Calculated properties

DFT (PBEsol) predicts that Ba₂CuSe₃ [Immm, No. 71] (remark: without LO-TO splitting) has an ω_max(Γ) of 240 1/cm.

DFT (PBEsol) gives EuMnSbF [Pmmn, No. 59] (at p = 3 GPa) a net spin moment of 0.00 μ_B/atom.

r2SCAN+SOC predicts that rock-salt HfN [Fm-3m] (+0.8% uniaxial strain along [111]) has a density of states within about 0.2 eV of the Fermi energy of 0.291 states/eV per atom, an average Fermi velocity of 11.01 10⁵ m/s, a directionally averaged bare plasma frequency of 9.159 eV, an ab-plane unscreened plasma frequency of 9.165 eV, a ħω_p,c of 9.147 eV and an orientationally averaged ρλ figure of merit of 6.789 10⁻¹⁶ Ω m². Measurements on HfN (Fm-3m) find a plasma energy of 7.3 eV (film, 295 K, Drude-Lorentz fit to published optical spectra) and a plasma energy of 8.09 eV (film, 295 K, Drude-Lorentz fit to published optical spectra).

PET-OMat-S (machine-learned potential) gives CuSbS [Pmn2₁, No. 31] a formation energy from the elements of -0.09 eV per atom.

DFT (PBEsol) predicts that MgRhCu₂ [I-4m2, No. 119] has a θD from elastic constants of 353.2 K.

PET-OMat-S (machine-learned potential) gives MoTi₂SiC₄ [P3m1, No. 156] (remark: without LO-TO splitting) an ω_max(Γ) of 761 1/cm.

vdW-DF-cx predicts that La2AsBr2 [C2/m] has a mean atomic volume of 31.9 Å^3/atom.

SOGGA gives SrAuSn₃ [I4mm, No. 107] a mean atomic volume of 26.8 Å^3/atom.

r2SCAN+D3(BJ) gives MoSTe [R3m, No. 160] (ε_biax = -1% in the (0001) plane) a cell parameter a of 3.317 Å, a c-axis lattice parameter of 19.62 Å, a ρ of 6.814 g/cc, an avg. NN distance rNN of 2.512 Å, a minimum distance from Mo to its nearest neighbors of 2.415 Å and a longest center-to-vertex distance in the Mo coordination polyhedron of 2.705 Å.

HSE06 hybrid DFT gives Li₂TeF₆ [P-31m, No. 162] a calculated Eg of 5.48 eV.

evGW@r2SCAN predicts that K₂CaIBr₃ [Cm, No. 8] has a calculated Eg of 6.66 eV.

PET-OMAD-S (machine-learned potential) gives Mn3Co [Pm-3m] a mean atomic volume of 10.2 Å^3/atom.

DFT (PBEsol) predicts that Mn₂CoSn [F-43m, No. 216] ([111] axis strained uniaxially by -2.4%) (remark: doubtful) has a density of states within about 0.2 eV of the Fermi energy of 1.005 states/eV per atom, an average Fermi velocity of 1.068 10⁵ m/s, a spin polarization near the Fermi level of 87.84 %, a largest single-site spin moment (m_max) of 2.893 μ_B, an E_strained − E_unstrained of 6.068 meV atom⁻¹ and a stress along the uniaxial loading direction (positive for tension) of -6.915 GPa.

HSE06+D3(BJ) predicts that YBi₃Se₄F₄ [P3m1, No. 156] has an incompressibility of 42 GPa.

HSE12s gives MoN [P6₃/mmc, No. 194] (remark: without LO-TO splitting) an ω_max(Γ) of 658 1/cm.

PET-OMat-S (machine-learned potential) gives DyRh₂PtB [P4/mmm, No. 123] a G_VRH of 69.78 GPa, a polycrystalline Young's modulus (Hill) of 185.8 GPa, an elastic stiffness constant C11 of 295.7 GPa, an elastic stiffness constant C12 of 132.8 GPa, an elastic stiffness constant C13 of 115.7 GPa and an elastic stiffness constant C33 of 330.4 GPa.

TASK predicts that half-Heusler ScPtSb (ε_biax = -3% in the (110) plane) has a calculated Eg of 0.64 eV.

r2SCAN meta-GGA predicts that ScAsO4 [Cmmm] has an electron effective mass m* of 0.36 m₀.

r2SCAN meta-GGA gives AuAl [P2₁3, No. 198] (lattice parameters set to PdAl values) a calculated Eg of 0.00 eV. As measured, unstrained AuAl (phase not stated) has a band gap of 0 eV (metallic, no gap).

r2SCAN meta-GGA predicts that Ba₃SiSe₂S₂O [Cm, No. 8] has a mean atomic volume of 29.5 Å^3/atom.

OFR2 predicts that hexagonal WC [P-6m2] (+3% biaxial strain in the (11-20) plane, other dimensions held) has a density of states within about 0.2 eV of the Fermi energy of 0.140 states/eV per atom, an E_strained − E_unstrained of 53.78 meV atom⁻¹ and a mean in-plane stress σ∥ (positive = tensile) of 26.54 GPa.

r2SCAN+rVV10 gives Pb₆S₂Te₃Se [Cm, No. 8] (remark: doubtful: it includes the strain energy of another functional's geometry) a mixing energy relative to Pb₃STe₂ and Pb₃SSe₂ in the P-3m1 structure of 7.455 meV atom⁻¹.

MACE-MPA-0 (machine-learned potential) predicts that Sc₂TiSiC [P4/mmm, No. 123] has an incompressibility of 114 GPa.

vdW-DF3-opt2 predicts that LaC₈ [P6/mmm, No. 191] has a mean atomic volume of 11.3 Å^3/atom.

r2SCAN meta-GGA predicts that In3Al2NSb4 [R3m] has a density of states within about 0.2 eV of the Fermi energy of 0.129 states/eV per atom.

DD-RSH-CAM gives YSeH [P6₃/mmc, No. 194] a calculated Eg of 2.81 eV.

DFT (PBEsol) gives SnSi₅ [I-4m2, No. 119] a lowest zone-centre optic mode frequency (negative when imaginary) of 79.67 1/cm, a Tr(κL)/3 at 300 K of 38.58 W/mK, a 300 K lattice thermal conductivity (LTC) transverse to the c axis of 44.95 W/mK and an isotopically pure lattice thermal conductivity κ_pure at 300 K, averaged over x, y and z of 41.65 W/mK.

DFT (PBEsol) predicts that Mo2Nb2CN3 [Pmm2] has a formation energy from the elements of -0.89 eV per atom.

PET-MAD-S 1.6+D3(BJ) (machine-learned potential) gives Ca₂In₂Se₅ [P-3m1, No. 164] a formation energy from the elements of -1.41 eV per atom.

AM05 gives LaInCu₂O₄ [P-3m1, No. 164] a formation energy from the elements of -1.57 eV per atom.

PBEsol+SOC predicts that VMnIrPt [Pmmm] (remark: doubtful) has a density of states within about 0.2 eV of the Fermi energy of 0.664 states/eV per atom, a largest single-site spin moment (m_max) of 2.227 μ_B and a magnitude of the largest atomic orbital magnetic moment of 0.066 μ_B.

DFT-LDA predicts that MgV₄GaC₂ [P-6m2, No. 187] has a formation energy from the elements of -0.44 eV per atom.